| Formula | Space group | System | Method | Remark | Result | measured |
|---|---|---|---|---|---|---|
| strontium calcium oxide Sr$_{2}$CaO$_{3}$ | P$\bar{3}$m1 | (10$\bar{1}$0) facet, thickness t = 6.1 Å | optB86b-vdW | - | CBM depth below vacuum 2.51 eV | - |
| YMn₂Ga₄ | I4/mmm | (101)-oriented surface, 8.0 Å thick | DFT (r2SCAN) | - | calculated band-gap energy 0.00 eV | - |
| Mn2NiAl3 | P4/mmm | (110) surface, 5.9 Å film | DFT (r2SCAN) | - | mean NN distance 2.536 angstrom; film thickness t from the outermost nuclear positions 4.150 angstrom; shortest interatomic distance 2.390 angstrom | - |
| rock-salt TiN | - | - | DFT (LDA) | - | N(E) within ~0.4 eV of E$_{F}$ 0.418 states/eV per atom | - |
| MgGaNO(100) surface | Pca2$_{1}$ | thickness t = 5.6 Å | SOGGA | doubtful: it includes the strain energy of another functional's geometry | E$_{surf}$ 1.53 J m-2 | - |
| chromium vanadium telluride Cr$_{4}$VTe$_{8}$ | P$\bar{3}$m1 | $\mathrm{Bi_{Te}}$ (3-fold site), 1/16 substitution | DFT (LDA) | doubtful: it includes the strain energy of another functional's geometry | energy of substitution 1.26 eV | - |
| CsRbAs3 | Fmmm | - | hybrid DFT (HSE06) | - | hole effective mass (harmonic mean over directions) 0.556 m_e | - |
| cobalt indium selenide Co$_{4}$InSe$_{8}$ | I$\bar{4}$m2 | $\mathrm{P_{Se}}$ (3-fold site), 1/16 substitution | r2SCAN-L | - | energy of substitution 0.46 eV | - |
| silver gallium selenide AgGaSe$_{2}$ | P$\bar{4}$m2 | - | DFT (r2SCAN) | - | cell volume per atom 24.8 A^3/atom | AgGaSe2 (I-42d): volume = 24.42 Å³/atom (diffraction) |
| intermetallic Ti$_{3}$Cu$_{4}$Al$_{2}$ | P$\bar{3}$m1 | - | EAM (force field) | without LO-TO splitting | highest optical phonon frequency at Γ 273 1/cm | - |
| moncheite (PtTe$_{2}$) | - | $\mathrm{Sb_{Te}}$, 1/18 substitution | DFT (PBEsol) | - | N(E) within ~0.4 eV of E$_{F}$ 0.376 states/eV per atom | - |
| hcp Fe | P63/mmc | Ru substituting for Fe, 1 in 36 | PET-OMat-S (machine-learned potential) | - | energy of substitution 0.26 eV | - |